DFT results

We ran DFT-PBEsol on the manganese aluminum telluride MnAl$_{2}$Te$_{4}$ (Fmm2) (biaxially strained by -1.6% in the (001) plane) and found that its electron effective mass m* is 0.69 m0.
When the cesium lithium tantalum oxide CsLiTa$_{2}$O$_{6}$ (P4/mmm) (at the lattice parameters of RbLiTa$_{2}$O$_{6}$) is calculated with RPBE, the theoretical smallest direct gap is 2.185 eV.
When W$_{2}$SeTe$_{3}$ (P3m1) is calculated with rev-vdW-DF2, the cell parameter a is 3.485 Å, the c-axis lattice parameter is 13.86 Å, the theoretical density is 9.443 g/cc, the average nearest-neighbor distance is 2.681 Å, the minimum first-shell distance around Se is 2.574 Å and the distance from Se to its farthest first-shell neighbor is 2.574 Å.
We ran DFT-r2SCAN on AgCoO2 (R-3m) (+0.75% uniaxial strain along [0001]) and found that its strain energy is 0.687 meV/atom and its uniaxial stress σ (positive in tension) is 2.709 GPa.
When the vanadium iron cobalt germanide VFeCoGe (F$\bar{4}$3m) is calculated with DFT-PBE, the net magnetization is 0.5 μB/atom. As measured, VFeCoGe (alloy, Im-3m) has a saturation moment per atom of 0.4481 μB (100 K, magnetization isotherm to 3 T).
When the iron zirconium silicide Fe$_{2}$ZrSi$_{2}$ (I4/mmm) is calculated with rev-vdW-DF2, the theoretical band-gap energy is 0.0 eV.
We ran DFT-PBE on the La-Fe-Bi compound LaFeBi (Pnma) and found that its maximum site-projected spin moment is 2.370 μ_B.
We ran DFT-PBEsol on Au (Fm$\bar{3}$m) and found that its mean density of states in a window of roughly ±0.2 eV centred on E$_{F}$ is 0.283 states/eV per atom, its mean carrier speed at the Fermi energy is 13.37 10⁵ m/s, its G$_{Hill}$ is 23.99 GPa, its E$_{VRH}$ is 68.84 GPa, its ν$_{VRH}$ is 0.435 and its polycrystalline longitudinal sound velocity is 3.284 km/s. Measurements on Au (Fm-3m) find a shear modulus of 27.5 GPa, a Young's modulus of 80 GPa (fcc, 298 K), a Poisson's ratio of 0.44 (293 K) and a longitudinal speed of sound of 3240 m/s, or 3.24 km/s (293 K, hard-drawn).
When the erbium copper nickel silicide ErCuNiSi$_{2}$ (I$\bar{4}$m2) is calculated with DFT-PBE, the mean density of states in a window of roughly ±0.2 eV centred on E$_{F}$ is 1.107 states/eV per atom, the spin polarization near E$_{F}$ is -59.86 % and the maximum site-projected spin moment is 2.594 μ_B.
We ran SCAN on Ti$_{2}$SiGe (Pmma) and found that its mean density of states in a window of roughly ±0.2 eV centred on E$_{F}$ is 0.398 states/eV per atom.
When the manganese zinc telluride MnZn$_{2}$Te$_{3}$ (Cm) (under uniaxial strain of -1.6% in the [100] direction) is calculated with DFT-PBE, the theoretical band-gap energy is 1.2 eV.
We ran DFT-PBE on the cobalt magnesium germanide Co$_{4}$MgGe (P$\bar{6}$m2) (remark: doubtful) and found that its net magnetization is 0.7 μB/atom.
We ran PET-OMat-S (machine-learned potential) on the Mn-Fe-Co-Ni compound MnFe$_{2}$Co$_{2}$Ni$_{7}$ (Pmmm) and found that its formation enthalpy is -0.1 eV per atom.
When La2NiSnO6 (P21/c) (+1.5% biaxial strain in the (001) plane, other dimensions held) is calculated with DFT-PBE, the average nearest-neighbor distance is 2.174 Å, the minimum first-shell distance around O is 2.102 Å and the distance from O to its farthest first-shell neighbor is 2.169 Å.
When the lithium manganese arsenide LiMnAs (P4/nmm) is calculated with DFT-PBEsol, the volume is 17 Å³ per atom. As measured, LiMnAs (P4/nmm) has a volume of 18.72 Å³/atom (diffraction).
We ran DFT-r2SCAN on a sheet of Ga2SeS (remark: doubtful) and found that its electron affinity is 3.5 eV.